Simulation summary

Calculations on CeSc₆In₉(BO₃)₁₆ [R3̄] with HSE06 yield a calculated Eg^SOC of 3.04 eV, a calculated density of 4.72 g cm⁻³ and a formation energy with respect to competing phases of 9 meV/atom.

With r²SCAN, we obtain for the (310) surface of Th4RhSn4 [P-43m] a work function Φ of 3.82 eV.

Calculations on Ga2Mo3O12 [P21/c] with r2SCAN+U yield a V/N of 15.6 A^3/atom.

With r2SCAN+U, we obtain for MgCr2O4 [Fd-3m] a calculated VBM–CBM gap of 3.25 eV. Measurements on MgCr2O4 (Fd-3m) find a band gap of 3.1 eV (nanostructure).